HSE12s run on Na₂Cu₂ZrS₄(001) slab in C2/m, 6.5 Å film finished: calculated lowest direct band-gap energy E_dir = 1.050 eV
HLE17 run on Na₃LaCl₆(112̄0) slab in R3̄, 14.0 Å film finished: calculated lowest direct band-gap energy E_dir = 1.704 eV
HISS run on Ga₂AlB₂P₅(010) slab in Cm, 5.3 Å film finished: calculated lowest direct band-gap energy E_dir = 1.046 eV
HSE run on LaPtBi(112̄0) slab in P6₃mc, 9.4 Å film finished: calculated lowest direct band-gap energy E_dir = 0.661 eV
GGA-PBEsol run on RbK₂H₂F in I4/mmm finished: calculated lowest direct band-gap energy E_dir = 3.699 eV
r²SCAN run on ZnInNO in Pca2₁ finished: calculated lowest direct band-gap energy E_dir = 0.515 eV
rVV10 run on In₂ZrSe₃ in P2₁/m, two-dimensional structure, 1 layer finished: calculated lowest direct band-gap energy E_dir = 0.516 eV
HSEsol run on Pb₄GeSe₅(110) slab in I4, 13.4 Å film finished: calculated lowest direct band-gap energy E_dir = 1.457 eV; vs experiment: bulk Pb4GeSe5 (alloy, Fm-3m): band gap 0.35 eV (300 K)
HSE run on AgBO2 in C2/c, (001) surface, 9.5 Å film finished: calculated lowest direct band-gap energy E_dir = 3.563 eV
HISS+SOC run on Pb₂HgS₃(100) slab in C2/m, 12.0 Å film finished: calculated lowest direct band-gap energy E_dir = 1.888 eV
HSE12s run on Li3LaAs2 in P-3m1, (10-10) surface, 14.9 Å film finished: calculated lowest direct band-gap energy E_dir = 0.938 eV
r2SCAN+D4 run on Li₂ZnSiS₄(100) slab in I4̄, 13.8 Å film finished: calculated lowest direct band-gap energy E_dir = 3.546 eV
GGA-PBEsol run on Ra₂AsI(112̄0) slab in R3̄m, 7.4 Å film finished: calculated lowest direct band-gap energy E_dir = 0.292 eV
HSE06@PBE run on Ga4Se3S in Cm finished: calculated lowest direct band-gap energy E_dir = 1.894 eV
HISS run on SrWGaO₅(110) slab in C2/c, 10.3 Å film (remark: doubtful) finished: calculated lowest direct band-gap energy E_dir = 0.305 eV
HSE run on InAl₂P₂As(101̄0) slab in P6₃mc, 3.5 Å film finished: calculated lowest direct band-gap energy E_dir = 2.665 eV